We ran GGA-PBE on the (001) surface of W2MoSi6 (C222) (6.6 Å film) (remark: doubtful: it includes the strain energy of another functional's geometry) and found that its surface energy is 2.06 J/m2. We ran PET-OMAD-S+D3(BJ) (machine-learned potential) on Mg₂Sn₃O₈ (#12) and found that its volume is 12.2 Å³/atom. We ran r²SCAN on Ge3Sb2Se2STe3 (Cm) (remark: doubtful: the cell and its end members may not have kept one structure) and found that its energy of mixing from Ge3Sb2Se3Te3 and Ge3Sb2S3Te3 in the Cm structure is 8.960 meV/atom. When a HgZnBiBr(112̄0) slab (#156) (7.0 Å thick) is calculated with PBE+D3(BJ), the electron affinity is 4.06 eV. We ran MACE-MPA-0 (machine-learned potential) on a neutral Nb vacancy in TiNbCo4 (F-43m) (24-atom cell, from the pure elements) and found that its defect formation energy is 2.73 eV. When Mg₃CdHg₂Zn₂Te₈ (#5) is calculated with GGA-PBE, the density is 5.318 g/cm³, the mean distance to the nearest neighbour is 2.746 Å, the lattice constant a is 9.150 Å, the lattice constant b is 12.96 Å, the lattice constant c is 9.153 Å and the β of the conventional cell is 90.00 °. We ran LDA on Hf₂N₂ClBr (#160) and found that its mean electron mass is 0.96 m_e. When neutral antisite Ta on the W sublattice (Ta_W) in WTaS₄ (#187) (24-site supercell) is calculated with LDA, the density of states within about 0.4 eV of the Fermi level is 0.442 states/eV per atom. When a neutral Ca vacancy in CaZn2P2 (P-1) (under +1.5% of biaxial strain in the (10-10) plane, 30-atom cell, from the pure elements) is calculated with PET-OMAD-S (machine-learned potential), the defect formation energy is 4.42 eV. We ran GGA-PBEsol on a CoAgCu₃(010) slab (#44) (7.2 Å thick) and found that its net moment is 0.33 μB/atom. When Na2AgCuI4 (P-42m) is calculated with PBE+D3, the energy of formation is -0.86 eV/atom. We ran GGA-PBEsol on neutral antisite Si on the Al sublattice (Si_Al) in AlNbCSi (#160) (28-site supercell) and found that its mean outward shift of the defect site's first shell of neighbours is -0.067 Å and its largest shift of a host atom is 0.069 Å. When InSe (Pnnm) is calculated with GGA-PBEsol, the lattice constant a is 4.465 Å, the lattice constant b is 11.03 Å, the lattice constant c is 4.120 Å, the density is 6.344 g/cm³, the mean distance to the nearest neighbour is 2.639 Å and the mean distance from Se to its 3 nearest neighbours is 2.684 Å. Experiment gives InSe (phase not stated) a density of 5560 kg/m³. When a TiO₂-B(110) slab (10.6 Å thick) is calculated with LDA, the electron affinity is 4.80 eV. In experiments on TiO2 (phase not stated), the electron affinity is 4.8 eV (single crystal, (110) face, derived from measured work function minus bulk Fermi level depth, UPS and conductivity). We ran r²SCAN on CaPd₂P₂ (#139) and found that its lattice constant a is 4.149 Å and its lattice constant c is 9.695 Å. In the lab, it shows a = 4.145 Å (ThCr2Si2 type, X-ray powder diffraction). We ran GGA-PBE on a hexagonal PrH₃O₃(0001) slab (3.7 Å thick) and found that its work function is 2.43 eV. We ran PBE0@PBE on 4H-PbI₂ and found that its computed band gap is 3.62 eV. Measurements on PbI2 (P63mc) find an optical gap of 2.55 eV (nanostructure, 4 nm, 4 K, exciton photoluminescence peak wavelength). We ran GGA-PBEsol on PdCu₇ (#47) (remark: doubtful: it includes the strain energy of another functional's geometry) and found that its energy of formation is -0.03 eV/atom. When SnGe₂S₆ (#5) is calculated with MACE-MPA-0+D3(BJ) (machine-learned potential), the volume is 23.7 Å³/atom. We ran GGA-PBEsol on a ThCr2Si2-type SrCo₂P₂(101) slab (10.6 Å thick) (remark: doubtful) and found that its density of states within about 0.2 eV of the Fermi level is 0.647 states/eV per atom. When a thin film exposing the (0001) face of ordered Mg₀.₇₅Cd₀.₂₅ (around 10 angstroms thick, outermost cadmium swapped out for gold) is calculated with optB86b-vdW (remark: doubtful), the density of states within about 0.2 eV of the Fermi level is 0.422 states/eV per atom. When BaSrO4 (Pmn21) is calculated with r²SCAN (remark: doubtful: it includes the strain energy of another functional's geometry), the energy of formation is -2.02 eV/atom. We ran r2SCAN+rVV10 on Sr₃Si₆N₂O₁₂ (#147) (remark: doubtful: it includes the strain energy of another functional's geometry) and found that its energy of formation is -2.99 eV/atom. When a neutral missing W atom (v_W) (site 4 of 4) in ordered WS₁.₅Se₀.₅ (#25) (vs. pure elements, 24 atoms/cell) is calculated with MACE-MPA-0+D3(BJ) (machine-learned potential), the defect formation energy is 3.97 eV.